According to r²SCAN+SOC, the (100) surface of AuAg2 [Immm] (5.7 Å film) has a work function Φ of 4.31 eV.
At the GGA-PBEsol level, a thin (100)-oriented layer of CaNi2Ga2 (thickness t ≈ 8 Å) shows a work function Φ of 3.94 eV.
According to HSE06+D3(BJ), a free-standing 2D crystal of zirconium(IV) telluride [R-3m, #166] (2-layer-thick film) has a work function Φ of 4.94 eV.
At the HSE level, the (001) facet of Ti2AlO5 [Cmcm, #63] (19.3 Å slab) shows a work function Φ of 3.29 eV.
According to r²SCAN, the (110) facet of NbMoPt4 [Pmmm, #47] (6.8 Å slab) has a work function Φ of 4.97 eV.
At the HSE level, a thin (110)-oriented layer of PtCuAl (approx. thickness 8 Å, Ni instead of the outermost Cu) shows a work function Φ of 4.60 eV.
According to r²SCAN, the (001) facet of MgIrO4 [P2_1/c, #14] (10.0 Å slab) has a work function Φ of 5.88 eV.
At the r²SCAN+D3(BJ)-ATM level, a neutral V_Nb center in a sheet of NbSn2S6 (cell size N_atoms = 36) shows a work function Φ of 6.64 eV.
At the vdW-DF3-opt2 level, the (100) surface of Ba2AuSe [Cmcm] (11.3 Å film) shows a work function Φ of 2.78 eV.
At the r²SCAN+D3(BJ)-ATM level, the (010) surface of Sb3Te2Se2 [C2/m] (10.7 Å film) (remark: doubtful) shows a work function Φ of 4.47 eV.
According to GGA-PBEsol, the (100) facet of Ca3Pt2Au [Cmmm, #65] (9.8 Å slab) has a work function Φ of 2.80 eV.
According to MS-B86bl, the (001) facet of Nb3Ru [Cmcm, #63] (4.5 Å slab) has a work function Φ of 4.16 eV.
At the r²SCAN level, the (100) facet of HfSe [I4_1md, #109] (8.8 Å slab) shows a work function Φ of 4.15 eV.
At the r²SCAN+SOC level, the (110) facet of CaPtAl4 [Cmcm, #63] (12.1 Å slab) (remark: doubtful: the cells may differ in a second way, such as a distortion that only some of them made, so their differences needn't come from the stated change) shows a work function Φ of 3.63 eV.
At the GGA-PBEsol level, the (110) facet of Sc2RuSn [P4/mmm, #123] (4.5 Å slab) shows a work function Φ of 3.80 eV.
At the HSE level, the (110) facet of Mg4Rh5Ge [P4/mmm, #123] (4.3 Å slab) shows a work function Φ of 4.13 eV.
At the GGA-PBEsol level, the (001) facet of Hf4TaN4 [I4/m, #87] (9.1 Å slab) shows a work function Φ of 3.03 eV.
At the r²SCAN level, the (101) facet of Sr6Sb3O2 [I4/mmm, #139] (14.6 Å slab) shows a work function Φ of 3.09 eV.
At the HSE level, the (11-20) surface of CaLaPd2As2 [P-3m1] (4.3 Å film) shows a work function Φ of 4.12 eV.
According to r²SCAN, the (110) facet of platinum [I4/mmm, #139] (21.3 Å slab) has a work function Φ of 5.60 eV. In experiments on Pt (Fm-3m), the work function is 5.4 eV ((110) face).
At the DFT-LDA level, a free-standing 2D crystal of MnAsSe4 [C2/m, #12] (2-layer-thick film) shows a work function Φ of 5.71 eV.
At the HSE level, the (001) facet of V5Ru2 [C2/m, #12] (13.1 Å slab) shows a work function Φ of 3.77 eV.
According to HSE, the (110) facet of Nb5Mo3 [P4/mmm, #123] (9.1 Å slab) has a work function Φ of 4.54 eV.
At the GGA-PBEsol level, the (100) facet of Ba4LaO5 [I4, #79] (17.1 Å slab) shows a work function Φ of 2.36 eV.